1. PdPt (space group C2/m, no. 12): MS-PBEl volume 15 Å³/atom
2. delafossite AgInO2 (space group R-3m): mBEEF volume 15 Å³/atom; vs observed: volume 14.63 Å³/atom (diffraction)
3. Ti5Si (space group R32, no. 155): rMS-RPBEl volume 16 Å³/atom
4. ZnCu3O4 (space group Pm-3m, no. 221): vdW-DF3-opt1 volume 9 Å³/atom
5. Sr3Ca3Pt3Ag2Au (space group C2), +2.4% biaxial strain in the (100) plane: optB88-vdW volume 27 Å³/atom
6. ordered Cd0.8Mg0.2Se (space group R-3m, no. 166): SevenNet-l3i5 (machine-learned potential) volume 23 Å³/atom
7. delafossite AgAlO2 (space group R-3m, no. 166), +1.6% equibiaxial strain in (10-10): r2SCAN volume 11 Å³/atom; vs observed: unstrained AgAlO2 (P63/mmc): volume 11.09 Å³/atom (diffraction)
8. NbV2Mn3Al6 (space group Imm2, no. 44): HSE06 volume 13 Å³/atom
9. Bi2OS2 (space group P4/nmm, no. 129), +3% equibiaxial strain in (001): rVV10 volume 24 Å³/atom
10. TiPtAuLi (space group I-4m2, no. 119): AM05 volume 15 Å³/atom
11. Ga3Al2As3P2 (space group Cm, no. 8): r2SCAN volume 22 Å³/atom
12. CaCu2Ag2 (space group I4/mmm, no. 139): PBEsol volume 18 Å³/atom
13. CoSn2 (space group Fm-3m, no. 225), +1% equibiaxial strain in (001): PBEsol volume 19 Å³/atom; vs observed: unstrained CoSn2 (I4/mcm): volume 18.42 Å³/atom (diffraction)
14. Y4RuZn3 (space group P4/mmm, no. 123): HSE06 volume 22 Å³/atom
15. Tl2LiIrCl6 (space group I4/m, no. 87): SG4 volume 23 Å³/atom
16. GeTe3 (space group P4/mmm, no. 123): r2SCAN volume 30 Å³/atom